Formula; Symmetry; System; Method; Remark; Result; expt.
Ga3As2Sb; Cmc21; (110) surface, 4.0 Å film; DFT (r2SCAN); -; surface energy 0.47 J/m2; -
La2OS2; Ibam; neutral S vacancy, 30-atom cell; DFT-PBEsol; doubtful: the moment doesn't fit the electron count, so bands are partly filled on this k-mesh; "net spin moment of the cell 0.922 μB; largest spin moment on one atom 0.031 μB"; -
rock-salt ThC; Fm-3m; (001) surface, 7.9 Å film; DFT (r2SCAN); -; "mean distance to the nearest neighbour 2.544 Å; distance between the film's outermost nuclei 5.208 Å; shortest distance between two atoms 2.485 Å"; -
ScClI2; No. 12; point defect S_I, x_S = 25%; r2SCAN+rVV10; -; "calculated widest gap near the Fermi level 1.806 eV; calculated gap between filled and empty levels 0.000 eV"; -
D022 Ni3Ta; No. 139; -; SevenNet-l3i5 (machine-learned potential); -; volume 12.4 Å³/atom; volume = 12.26 Å³/atom (diffraction)
Fe3Zr2Si; No. 194; -; r2SCAN+rVV10; -; net magnetic moment 0.73 μB/atom; -
V2W2BC3; Cm; -; DFT (r2SCAN); doubtful: the cell and its end members may not have kept one structure; energy of mixing from VWB2 and VWC2 in the Amm2 structure 382.0 meV/atom; -
SrFeN2; P21/c; (001) surface, 12.3 Å film; DFT-PBEsol; -; density of states within about 0.2 eV of the Fermi level 0.514 states/eV per atom; -